Computed values

| Compound | Symmetry | System | Theory | Calculated band gap E_g [eV] | measured |
|---|---|---|---|---|---|
| hexagonal diamond elemental silicon | P63/mmc | uniaxial strain ε = -1% along [1-100] | PBE0 | 1.58 | unstrained Si (4-layer polytype, P63/mmc): band gap 1.2 eV (optical transmission) |
| Mo2SeTe3 | P3m1 | - | HSE06@PBE | 0.89 | - |